DFT results

Pb2TiHfO6 (Amm2) | DFT-PBE | mean atomic volume 13.9 Å³/atom
strontium lead titanium oxide (SrPbTi₂O₆) (I-42m) | PET-MAD-S 1.6+D3(BJ) (machine-learned potential) | mean atomic volume 11.9 Å³/atom
tin lead silicide (Sn₂PbSi₅) (Cmm2) | DFT-r2SCAN | mean atomic volume 25.6 Å³/atom
copper gallium oxide (CuGaO₂) (R3m), -1.2% biaxial strain parallel to (10-10) | SevenNet-l3i5 (machine-learned potential) | mean atomic volume 12.3 Å³/atom; vs observed: unstrained CuGaO2 (R-3m): volume = 11.32 Å³/atom (diffraction)
ordered Ta₅Ge₁.₅Si₁.₅ (Fmm2), +2% uniaxial deformation along [100] | DFT-r2SCAN | mean atomic volume 16.3 Å³/atom
Ca₂H₃AsO₆ (P-62m) | r2SCAN+D3(BJ)-ATM | mean atomic volume 10.7 Å³/atom
yttrium scandium aluminum nitride (YScAl₂N₄) (Pmm2), -2.25% biaxial strain parallel to (100) | DFT-PBE | mean atomic volume 10.6 Å³/atom
ordered InSe₀.₅S₀.₅ (P-6m2), +1.6% biaxial strain parallel to (0001) | SevenNet-l3i5+D3(BJ) (machine-learned potential) | mean atomic volume 28.7 Å³/atom
BiSbO₄ (P-4m2) | MACE-MPA-0 (machine-learned potential) | mean atomic volume 13.0 Å³/atom; vs observed: BiSbO4 (C2/c): volume = 12.86 Å³/atom (293 K, diffraction)
α-SnSe (Pnma), +0.75% uniaxial deformation along [010] | rev-vdW-DF2 | mean atomic volume 27.4 Å³/atom; vs observed: unstrained SnSe (Fm-3m): volume = 27.27 Å³/atom (diffraction)
lithium calcium cadmium germanide (Li₄CaCdGe₂) (R-3m), -2% biaxial strain parallel to (0001) | DFT-PBE | mean atomic volume 17.7 Å³/atom
intermetallic ZrV₂W₃ (Cmmm) | DFT-PBEsol | mean atomic volume 15.6 Å³/atom
w-BN (P6₃mc) | PET-OMat-S (machine-learned potential) | mean atomic volume 6.0 Å³/atom; vs observed: BN (F-43m): volume = 5.91 Å³/atom (diffraction)
Co₄AlSiO₈ (F-43m), -2.4% uniaxial deformation along [111] | PET-OMat-S (machine-learned potential) | mean atomic volume 9.9 Å³/atom
SiGe₃N₄O₂ (P1), +1.6% uniaxial deformation along [010] | MACE-MPA-0+D3(BJ) (machine-learned potential) | mean atomic volume 13.5 Å³/atom
HfO2 (P42/nmc), at 2.5 GPa | DFT-PBEsol | mean atomic volume 10.8 Å³/atom; vs observed: HfO2 (P21/c) at ambient pressure: volume = 11.53 Å³/atom (diffraction)
cubic perovskite CsCaF3 (Pm-3m), +1% biaxial strain in the (001) plane | DFT-PBE | mean atomic volume 19.5 Å³/atom
silver potassium tantalum sulfide (AgKTa₂S₆) (Cmmm) | optB88-vdW | mean atomic volume 21.1 Å³/atom
barium zirconium titanium oxide (Ba₂ZrTiO₆) (Fm-3m) | DFT-PBEsol | mean atomic volume 13.8 Å³/atom
magnesium cadmium zinc telluride (Mg₂CdZnTe₄) (P3m1), P3m1-type order, 20% pairs of dissimilar atoms | SevenNet-0 (machine-learned potential) | mean atomic volume 33.7 Å³/atom
ruthenium niobium molybdenum oxide (RuNbMo₂O₁₀) (P4mm) | DFT-PBE (remark: doubtful) | mean atomic volume 13.7 Å³/atom
Ag₂CrGeO₅ (P4/nmm) | PBE+U | mean atomic volume 13.6 Å³/atom
barium lanthanum tantalum oxide (Ba₂LaTaO₆) (R-3), +1.5% biaxial strain parallel to (0001) | DFT-PBE | mean atomic volume 16.7 Å³/atom
Ag2Cu2PF (P4mm) | DFT-r2SCAN | mean atomic volume 15.6 Å³/atom
intermetallic In₂Cu (P4/mmm), at a pressure of 20 GPa | MACE-MPA-0 (machine-learned potential) | mean atomic volume 18.3 Å³/atom
titanium oxide (TiO₂) (P3₂21) | DFT-PBEsol | mean atomic volume 19.7 Å³/atom; vs observed: TiO2 (P42/mnm): volume = 10.39 Å³/atom (diffraction)
neodymium manganese tin germanide (Nd₂Mn₃Sn₂Ge₃) (Ibam) | DFT-PBE | mean atomic volume 20.1 Å³/atom
PbBi5 (P-62m) | DFT-r2SCAN | mean atomic volume 31.2 Å³/atom
layered perovskite Li₂SrTa₂O₇ (I4/mmm), +1.2% biaxial strain parallel to (001) | DFT-PBE | mean atomic volume 12.3 Å³/atom; vs observed: unstrained Li2SrTa2O7 (I4/mmm): volume = 11.83 Å³/atom (diffraction)
intermetallic Fe₅Co₂Ni₃ (P2/m), +1% uniaxial deformation along [010] | PET-OMat-S (machine-learned potential) | mean atomic volume 11.3 Å³/atom
Mo2N (R-3m) | PET-OMAD-S (machine-learned potential) | mean atomic volume 11.6 Å³/atom; vs observed: Mo2N (I41/amd): volume = 11.76 Å³/atom (diffraction)
hafnium tungsten titanium oxide (Hf₂WTiO₈) (Cmm2) | DFT-PBEsol | mean atomic volume 11.6 Å³/atom